{"compound": "aluminum tantalate", "space_group": "No. 12", "method": "HSE06@PBE", "calculated direct gap E_g,dir [eV]": 6.340}
{"compound": "MgInPt2Zn2", "space_group": "No. 44", "method": "PET-MAD-S 1.6 (machine-learned potential)", "ΔE_mix vs. Imma MgPtZn and Imma InPtZn [meV/atom]": -26.76}
{"compound": "Fe3Co2Ni", "space_group": "No. 123", "system": "neutral missing nickel atom, 24-atom cell, from the pure elements", "method": "GGA-PBEsol", "defect formation energy [eV]": 1.36}
{"compound": "In3Se2S", "space_group": "Cm", "system": "sheet, 1 layer", "method": "PBE+D3(BJ)", "ΔE_f [eV atom⁻¹]": -0.46}
{"compound": "ordered In0.5Al0.5YN2", "space_group": "No. 156", "system": "(11-20) surface plane, 5.4 Å film", "method": "RPBE", "E_vac − E_VBM [eV]": 3.42}
{"compound": "Ga3AlN4", "space_group": "P3m1", "system": "(11-20) surface, 4.8 Å film", "method": "HSE06@PBE", "E_vac − E_VBM [eV]": 6.37}
{"compound": "ordered Sn0.5Si0.5O2", "space_group": "No. 113", "system": "(100) surface plane, 6.8 Å film", "method": "GGA-PBE", "E_vac − E_VBM [eV]": 7.65}
{"compound": "ordered Zr0.5Ti0.5Si0.5Ge0.5", "space_group": "No. 11", "system": "(100) surface plane, 9.7 Å film", "method": "PW91", "remark": "doubtful: it includes the strain energy of another functional's geometry", "E_surf [J/m^2]": 1.82}
{"compound": "LaYCl6", "space_group": "No. 174", "system": "neutral lithium in an interstitial position, 24-atom cell", "method": "AM05", "calculated widest band gap in the vicinity of the Fermi level [eV]": 4.140, "calculated occupied-unoccupied gap [eV]": 0.000}
{"compound": "ordered PtS0.5SeTe0.5", "space_group": "No. 156", "system": "chlorine substituting for tellurium, 11.1% Cl", "method": "r2SCAN meta-GGA", "remark": "doubtful", "DOS near E_F (about ±0.4 eV) [states/eV per atom]": 0.240}
{"compound": "ordered Ta0.5Nb0.5As0.5P0.5", "space_group": "No. 44", "system": "(100) surface plane, 8.4 Å film", "method": "PET-OMAD-S (machine-learned potential)", "E_surf [J/m^2]": 2.55}
{"compound": "orthorhombic germanium monosulfide", "space_group": "No. 62", "system": "2D form, 4 layers", "method": "HSE06@PBE", "calculated bandgap energy [eV]": 1.90, "lab value": "GeS (Pnma): band gap 1.6 eV (nanostructure, 60 layers, absorption edge)"}
{"compound": "TiNb2Al9", "space_group": "No. 12", "method": "DFT-LDA", "V/N [Å³/atom]": 15.3}
{"compound": "ScGe2SbSe5", "space_group": "No. 156", "method": "optB88-vdW", "calculated bandgap energy [eV]": 0.69}
{"compound": "baddeleyite (zirconia)", "system": "(010) surface plane, 10.4 Å film", "method": "GGA-PBE", "electron affinity [eV]": 1.46, "lab value": "ZrO2 (phase not stated): electron affinity 2.4 eV"}
{"compound": "γ-GaSe", "space_group": "R3m", "system": "sheet, 2 layers", "method": "HSE06@PBE", "calculated bandgap energy [eV]": 2.36, "lab value": "GaSe (R3m): band gap 2.3 eV (film, doped, 3 layers, 77 K, Scanning tunnelling spectroscopy)"}